First-principles data

Task: estimate the GGA-PBEsol result for neutral antisite Au on the Ni sublattice (next to 1 Au, 7 In and 3 Ni) in trigonal PdNiAuIn2 [P3m1] (periodic cell with 30 atoms).
Answer: electronic DOS in a window of about ±0.4 eV centered on the Fermi energy 0.441 states/eV per atom

Q: What does r²SCAN give for rhombohedral Ag3AuSe2 [R32] (remark: doubtful: the gap is so narrow that the bands may be crossed or inverted)?
A: The calculated E_g is 0.1 eV.
When Ag3AuSe2 (I4132) is measured, the band gap is 0.9 eV (powder, diffuse reflectance).

Task: estimate the vdW-DF3-opt2 result for the (001) surface of orthorhombic Sc3Se [Cmcm] (4.2 Å slab) (remark: doubtful: it includes the strain energy of another functional's geometry).
Answer: E_surf 1.6 J/m²

Q: What does HSE give for the (001) surface of tetragonal Fe2Al [I41/amd] (5.6 Å slab)?
A: The net magnetic moment μ is 1.8 μB/atom.

Q: What does r2SCAN+D3(BJ)-ATM give for the (100) surface of tetragonal CaMg2Cu2 [I4/mmm] (8.3 Å slab) (remark: doubtful)?
A: The electronic DOS in a window of about ±0.2 eV centered on the Fermi energy is 0.499 states/eV per atom.

Q: What does r²SCAN give for a neutral Al monovacancy in monoclinic ordered In0.5Al0.5Se [Cc] (supercell size: 32 atoms, reference: pure elements)?
A: The defect formation enthalpy ΔH_f is 2.4 eV.

Task: estimate the HSE result for the (11-20) surface of hexagonal NaSe [P63/mmc] (7.0 Å slab).
Answer: CBM depth below vacuum 3.1 eV

Task: estimate the DFT-LDA result for the (110) surface of cubic PdNiZnIn [F-43m] (8.7 Å slab).
Answer: calculated E_g 0.0 eV

Task: estimate the r²SCAN result for a neutral vanadium monovacancy in rhombohedral Hf2Nb2VC5 [R-3m] (periodic cell with 40 atoms).
Answer: mean radial displacement of the defect's first coordination shell (positive outward) 0.058 Å and displacement d_max of the most displaced host atom 0.069 Å

Q: What does DFT-LDA give for a neutral Rb monovacancy in vacancy-ordered double perovskite Rb2TeI6 [P4/mnc] (supercell size: 36 atoms, reference: pure elements) (remark: doubtful: it includes the strain energy of another functional's geometry)?
A: The defect formation enthalpy ΔH_f is 4.3 eV.

Q: What does DFT-LDA give for orthorhombic In3LaY2Ga3 [Amm2]?
A: The electronic DOS in a window of about ±0.4 eV centered on the Fermi energy is 0.585 states/eV per atom.

Q: What does r²SCAN give for a Ge dopant on an In site in hexagonal LaZnIn [P63mc] (1/8 substitution)?
A: The substitution energy is -0.1 eV.

Q: What does r²SCAN give for the (100) surface of monoclinic Pd8AuIn2 [C2/m] (13.4 Å slab)?
A: The electronic DOS in a window of about ±0.2 eV centered on the Fermi energy is 0.499 states/eV per atom.

Task: estimate the HSE result for a neutral O monovacancy (next to 1 As and 1 Mn) in monoclinic H2MnAsO5 [C2/c] (periodic cell with 36 atoms) (remark: not the ground state).
Answer: calculated largest energy gap near the Fermi level 2.137 eV, calculated energy separation between the highest filled and lowest empty states 2.137 eV, net spin magnetic moment per cell 16 Bohr magnetons and largest local magnetic moment (spin contribution) 3.489 Bohr magnetons

Q: What does GGA-PBEsol give for hexagonal Nb2Cr3Si [P63/mmc]?
A: The electronic DOS in a window of about ±0.4 eV centered on the Fermi energy is 0.611 states/eV per atom, the G_VRH is 123.7 GPa, the VRH Young's modulus is 316.9 GPa, the elastic stiffness coefficient c11 is 403.9 GPa, the elastic stiffness coefficient c12 is 170.5 GPa and the elastic stiffness coefficient c13 is 148.1 GPa.

Q: What does r²SCAN give for Nb2RhAl3 [P63/mmc]?
A: The lattice parameter a is 5.203 Å, the c lattice constant is 7.888 Å, the crystallographic density D_x is 6.639 g/cc, the mean NN distance is 2.597 Å and the average bond length from Rh to its 6 closest atoms is 2.494 Å.

Q: What does GGA-PBEsol give for the (010) surface of triclinic CsGaCl3 [P-1] (6.6 Å slab)?
A: The calculated E_g is 3.9 eV.

Task: estimate the PET-OMat-S (machine-learned potential) result for a neutral Sc vacancy (next to 1 Sc, 3 Y and 12 Zn) in YSc3Zn8 [P3m1] (36-atom cell, from the pure elements).
Answer: defect formation enthalpy ΔH_f 1.1 eV

Task: estimate the GGA-PBEsol result for a neutral Zn monovacancy in orthorhombic MgCdZn2O4 [Pmm2] (periodic cell with 32 atoms) (remark: doubtful: the moment doesn't fit the electron count, so bands are partly filled on this k-mesh).
Answer: net spin magnetic moment per cell 1.723 Bohr magnetons and largest local magnetic moment (spin contribution) 0.213 Bohr magnetons

Task: estimate the WC result for an Al dopant on a Ni site (14-fold site) in hexagonal Ni2Ge [P63/mmc] (with 25% aluminum).
Answer: electronic DOS in a window of about ±0.4 eV centered on the Fermi energy 0.376 states/eV per atom

Q: What does PBEsol+DMFT give for tetragonal Mo2CrPtN [P4/mmm]?
A: The maximum long-time d-shell magnetic moment in the paramagnetic phase is 1.172 Bohr magnetons and the max. instantaneous d moment is 2.362 Bohr magnetons.

Task: estimate the r2SCAN+rVV10 result for a W dopant on a Mo site in trigonal MoN [P3m1] (1/18 substitution).
Answer: substitution energy 0.4 eV

Task: estimate the MGGAC result for Pu4SbP3 [Pm-3m].
Answer: net magnetic moment μ 2.4 μB/atom

Q: What does PBEsol+DMFT give for shandite Co3Sn2Se2?
A: The maximum long-time d-shell magnetic moment in the paramagnetic phase is 0.396 Bohr magnetons and the max. instantaneous d moment is 1.449 Bohr magnetons.